Computed values

PrMnSi in P4/nmm, on the lattice of PrRhSi / EV93 / electronic density of states near the Fermi level (within about 0.2 eV) 1.794 states/eV per atom / degree of spin polarisation around EF 36.20 % / largest single-site spin moment (m_max) 2.061 Bohr magnetons; vs observed: unstrained PrMnSi (Pmmn): ordered moment = 2.86 μB (for Mn, 2 K, neutron powder diffraction)
Mg3ZnGa2Al3 in P-62m / r2SCAN+SOC / electronic density of states near the Fermi level (within about 0.2 eV) 0.279 states/eV per atom
intermetallic HfTaIn₄ in P4/mmm, +2% biaxial strain in the (001) plane / WC+SOC / electronic density of states near the Fermi level (within about 0.2 eV) 0.529 states/eV per atom
CaLaIn4 in Imm2, -1% uniaxial strain along [100] / BEEF-vdW / electronic density of states near the Fermi level (within about 0.2 eV) 0.579 states/eV per atom / ΔE vs. the undeformed cell 0.530 meV per atom / uniaxial stress (tension positive) -0.595 GPa